Compound, Space group, System, Method, Remark, Result, experimental value
orthorhombic intermetallic Ni2Cu3, #71, "biaxially strained by +2% in the (100) plane, cell otherwise fixed", HSE06, doubtful, degree of spin polarisation around E_F -25.02 %; E_strained − E_unstrained 8.409 meV atom⁻¹; average in-plane stress (tensile positive) 5.213 GPa, -
monoclinic Sb2AsTe, #12, -, CHGNet 0.3.0 (machine-learned potential), doubtful: it relaxed to a cell whose proportions differ from the given one's by over 8%, average volume per atom 29.4 Å³/atom, -
trigonal Zr3CrIn2C2 (zirconium chromium indium carbide), #156, -, r²SCAN+rVV10, -, average volume per atom 17.0 Å³/atom, -
LuHfNi2Ga4, Amm2, -, HSE06, -, theoretical band-gap energy 0.00 eV, -
tetragonal TaNbN (tantalum niobium nitride), #129, -, LAK, -, formation energy -0.76 eV per atom, -
elpasolite Cs2KGaF6, -, -, HSE06, -, lattice parameter a 9.065 Å; density 4.356 g/cm3; average distance from each atom to its closest neighbor 2.248 Å; distance from gallium to the closest atom in its first coordination shell 1.916 Å; maximum distance from Ga to its first-shell neighbors 1.916 Å, -
rhombohedral intermetallic Eu4MgIn3, #166, -, PBEsol, -, density 6.974 g/cm3; average distance from each atom to its closest neighbor 3.315 Å; lattice parameter a 5.478 Å; lattice parameter c 26.85 Å; avg. 1NN shell distance (Eu site) 3.487 Å, -
Co5Cu2, Immm, -, r2SCAN, -, lattice parameter a 2.464 Å; b-axis lattice constant 3.599 Å; lattice parameter c 17.34 Å; density 9.112 g/cm3; average distance from each atom to its closest neighbor 2.457 Å, -
tetragonal intermetallic VMoNi12In2, #139, -, PBEsol, -, electronic density of states near the Fermi level (within about 0.4 eV) 0.764 states/eV per atom, -
orthorhombic Fe2Au5Si (iron gold silicide), #55, -, r2SCAN, not the ground state, bulk modulus B 137 GPa, -
orthorhombic intermetallic ScZr2In3, #65, "biaxially strained by -3.6% in the (010) plane, cell otherwise fixed", r2SCAN, -, electronic density of states near the Fermi level (within about 0.2 eV) 0.697 states/eV per atom; E_strained − E_unstrained 41.52 meV atom⁻¹; average in-plane stress (tensile positive) -9.071 GPa, -
tetragonal intermetallic PdAl6, #123, -, LDA, -, electronic density of states near the Fermi level (within about 0.2 eV) 0.412 states/eV per atom, -
monoclinic Sr2HfZrSb4 (strontium hafnium zirconium antimonide), #10, -, PET-MAD-S 1.6 (machine-learned potential), -, bulk modulus B 53 GPa, -
Hf2Zr2SSe7, P3m1, +1.5% biaxial strain in the (0001) plane, r²SCAN+rVV10, -, average volume per atom 25.6 Å³/atom, -
monoclinic Hf4N3 (hafnium nitride), #12, (001) in-plane biaxial strain of -3%, PET-OMAD-S (machine-learned potential), -, E_strained − E_unstrained 29.32 meV atom⁻¹; average in-plane stress (tensile positive) -12.84 GPa, -
rhombohedral VMn3Se6 (vanadium manganese selenide), #148, (0001) in-plane biaxial strain of +0.8%, r2SCAN, -, lattice parameter a 6.494 Å; lattice parameter c 17.34 Å; density 5.423 g/cm3; average distance from each atom to its closest neighbor 2.558 Å; distance from selenium to the closest atom in its first coordination shell 2.552 Å; maximum distance from Se to its first-shell neighbors 2.637 Å, -
monoclinic Ba3Sr2CaPd3Ag3, #5, (100) in-plane biaxial strain of -1%, PBEsol, -, average volume per atom 28.7 Å³/atom, -
orthorhombic O, #63, starting from the Cmcm structure, HSE06+D3(BJ), doubtful: it relaxed to a cell whose proportions differ from the given one's by over 8%, theoretical minimum direct band gap 2.343 eV, -
SrGdF5, P4/mmm, -, DSH, -, net magnetization 1.00 μB per atom, -
cubic intermetallic TaCo2, #227, -4.5% [111] uniaxial strain, PBEsol, -, average volume per atom 12.0 Å³/atom, unstrained TaCo2 (Fd-3m): volume = 12.59 Å³/atom (diffraction)
cubic Al6In2N (aluminum indium nitride), #225, -, PBEsol, -, bulk modulus B 66 GPa, -
orthorhombic Y3GaO6 (yttrium gallium oxide), #36, at 5 gigapascals, DD-RSH-CAM, -, absorption edge at α = 10 μm⁻¹ 7.608 eV; R at 589 nm 8.720 %; refractive index n (λ = 589 nm) 1.838; imaginary refractive index (589 nm) 0.000; refractive index n (λ = 193 nm) 2.089; imaginary refractive index (193 nm) 0.000, -
Cl, C2/m, -, AFQMC, -, energy of cohesion 1.474 eV per atom, "Cl (solid, Cmce): cohesive energy = 1.39 eV per atom (heat of atomization at 300 K or melting point, whichever lower)"
cubic intermetallic HfCoCu4, #216, -, PBEsol+DMFT, -, maximum long-time d-shell magnetic moment in the paramagnetic phase 0.753 μ_B; maximum instantaneous local moment of a d shell 1.558 μ_B; quasiparticle mass enhancement 1.648, -